At the HSE06 level, hexagonal FePdS₂ in P-6m2, hexagonal (at 4 GPa) shows a calculated bandgap of 0.00 eV.
According to PBEsol+SOC, tetragonal ScMnPt₂ in P4/mmm, tetragonal has a calculated bandgap of 0.00 eV.
According to r2SCAN, orthorhombic NbPt in Pmma, orthorhombic (+2.4% shear strain between [010] and [001]) has a calculated bandgap of 0.00 eV. In experiments on unstrained NbPt (phase not stated), the band gap is 0 eV (a metal, no gap).
At the TASK level, monoclinic In₂GaAs₃ in C2/m, monoclinic (+2% biaxial strain in the (001) plane) shows a calculated bandgap of 0.00 eV.
At the GW (G0W0 from r2SCAN) level, triclinic C₁₀H₁₀Br₂CdN₆O₂ in P-1, triclinic (on the lattice of C10H10Cl2CdN6O2) shows a calculated bandgap of 4.64 eV.
At the HSE06 level, rhombohedral chromium aluminium carbide in R3m, rhombohedral shows a calculated bandgap of 0.00 eV. In experiments on Cr2AlC (P63/mmc), the band gap is 0 eV (a metal, no gap).
At the MS-B86bl level, monoclinic BaIn₂O₄ in P2₁/m, monoclinic (+1.6% biaxial strain in the (100) plane, other dimensions held) shows a calculated bandgap of 2.43 eV. Measurements on unstrained BaIn2O4 (monoclinic, P21/c) find a band gap of 2.8 eV (powder, diffuse reflectance).
At the HSE06 level, trigonal Sr₃PbSn₂O₉ in P-3m1, trigonal (at 4 GPa) shows a calculated bandgap of 2.34 eV.
According to PBEsol, Ba2ScBiPb2O9 in Cmmm (on the lattice of Ba2ScBiTi2O9) has a calculated bandgap of 1.93 eV.
According to mBEEF, monoclinic PtPdV₆Si₄ in Pm, monoclinic has a calculated bandgap of 0.00 eV.
At the PBEsol level, tetragonal NiPt₃ in P4/nmm, tetragonal (on the lattice of IrPt3) shows a calculated bandgap of 0.00 eV.
At the r2SCAN level, trigonal Fe₈PtNi in P3m1, trigonal shows a calculated bandgap of 0.00 eV.
According to HSE06, trigonal V₂TiS₄Se₂ in P3m1, trigonal (on the lattice of V2CrS4Se2) has a calculated bandgap of 0.00 eV.
At the HSE12s level, YSc2Te3 in P-3m1 shows a calculated bandgap of 0.00 eV.
According to HSE06, trigonal Y₃PSb₂ in P-3m1, trigonal (+1.5% biaxial strain in the (0001) plane, other dimensions held) has a calculated bandgap of 0.00 eV.
According to HSE06, scheelite-type CaMoO4 in I41/a (+2.25% shear strain between [110] and [001]) has a calculated bandgap of 5.05 eV. In experiments on unstrained CaMoO4 (tetragonal scheelite, I41/a), the band gap is 3.79 eV (powder, UV-vis diffuse reflectance).
At the PBE0@PBE level, monoclinic Ga₃Al₅N₈ in Pm, monoclinic (Pm order with 50% unlike pairs) shows a calculated bandgap of 5.28 eV.
At the HSE06 level, monoclinic LuCuSSe in C2/m, monoclinic (on the lattice of ScCuSSe) shows a calculated bandgap of 1.91 eV.
According to HSE06+D3(BJ), orthorhombic argentic fluoride in Immm, orthorhombic (+1.5% biaxial strain in the (010) plane) has a calculated bandgap of 0.00 eV. In the lab, unstrained AgF2 (alpha-AgF2, Pbca) shows a band gap of 2.2 eV (ceramic, spectroscopic ellipsometry).
At the GFN1-xTB (tight binding) level, NbWMoSe6 in Cm (-3% biaxial strain in the (010) plane, other dimensions held) shows a calculated bandgap of 0.00 eV.
At the HSE06 level, trigonal Cs₃Rb₃Bi₂ in P3m1, trigonal shows a calculated bandgap of 0.28 eV.
At the HSE06 level, orthorhombic V₅InC₂ in Immm, orthorhombic shows a calculated bandgap of 0.00 eV.
According to vdW-DF-cx, cubic TiMn₄Al in F-43m, cubic has a calculated bandgap of 0.00 eV.
According to HSE06, triclinic Cu₄Hg₂SiGeS₄Se₄ in P1, triclinic (-2.4% biaxial strain in the (010) plane, other dimensions held) has a calculated bandgap of 1.22 eV.